First-principles data

1. Ba2Se3 (I41md): r²SCAN calculated direct gap E<sub>g</sub>,dir 1.032 eV
2. SrH<sub>2</sub>PbO<sub>2</sub>BrCl (Cm): HSE calculated direct gap E<sub>g</sub>,dir 4.429 eV
3. BeZn4SeTe4 (Imm2), -1.5% biaxial strain in the (001) plane: HSE calculated direct gap E<sub>g</sub>,dir 2.344 eV
4. Ca<sub>2</sub>AuP (Fm-3m): LDA calculated direct gap E<sub>g</sub>,dir 0.401 eV
5. SrMgPO<sub>4</sub>F (C2/c): r²SCAN calculated direct gap E<sub>g</sub>,dir 6.338 eV
6. CsMg4Bi3 (P4/mmm): HSE03 calculated direct gap E<sub>g</sub>,dir 1.154 eV
7. AlN (F-43m), +3% uniaxial strain along [001]: HSE calculated direct gap E<sub>g</sub>,dir 5.413 eV; vs expt.: AlN (F-43m): smallest direct gap 5.93 eV (film, spectroscopic ellipsometry)
8. CH<sub>2</sub>P<sub>4</sub> (P1): LDA calculated direct gap E<sub>g</sub>,dir 1.643 eV
9. LuY<sub>2</sub>N<sub>3</sub> (Imm2): MVS calculated direct gap E<sub>g</sub>,dir 2.627 eV
10. cubic perovskite CaSnO3 (Pm-3m): HSE calculated direct gap E<sub>g</sub>,dir 4.567 eV
11. ZrN2O6F2 (P-3m1): HSE06+D3 calculated direct gap E<sub>g</sub>,dir 4.609 eV
12. gamma-TaNO, -1.5% uniaxial strain along [001]: vdW-DF-cx calculated direct gap E<sub>g</sub>,dir 2.428 eV; vs expt.: unstrained TaNO (C2/m): smallest direct gap 2.59 eV (powder, optical)